Computed values

Calculations on ZrCo3 (Pm-3m) with DFT (r2SCAN) yield a max. atomic spin moment m_s of 1.171 μ_B. With MACE-MPA-0 (machine-learned potential), we obtain for indium sulfide (Cc) (-4.5% uniaxial strain parallel to [010]) a strain energy of 5.033 meV per atom and a uniaxial stress (tension positive) of -1.187 GPa. With MACE-MPA-0 (machine-learned potential), we obtain for Cu3Mo (Pmmn) an E_f of 0.34 eV atom⁻¹. Calculations on C3H6N8 (P-1) (at a pressure of 0.5 GPa) with r²SCAN+D3(BJ) yield an atomic volume of 8.1 Å³/atom. Experimentally, C3H6N8 (P-1) at ambient pressure has a volume of 8.57 Å³/atom (150 K, diffraction). Calculations on GaSeO (P1) with MACE-MPA-0 (machine-learned potential) (remark: doubtful) yield an atomic volume of 17.2 Å³/atom. Calculations on AuFe (P4/mmm) with r²SCAN+SOC yield an electronic density of states near the Fermi level (within about 0.2 eV) of 0.576 states/eV per atom, a max. atomic spin moment m_s of 3.160 μ_B and a magnitude of the largest atomic orbital magnetic moment of 0.049 μ_B. Experiment gives AuFe (P4/mmm) an ordered moment of 2.5 μB (film, for Fe). With hybrid DFT (HSE06), we obtain for ordered Sn0.4Ge0.6Se (Immm) (remark: doubtful: it includes the strain energy of another functional's geometry) an E_f of -0.23 eV atom⁻¹. With DFT-LDA, we obtain for carbon dioxide-III (at a pressure of 2 GPa) a hole conductivity effective mass (directional harmonic mean) of 2.071 m0.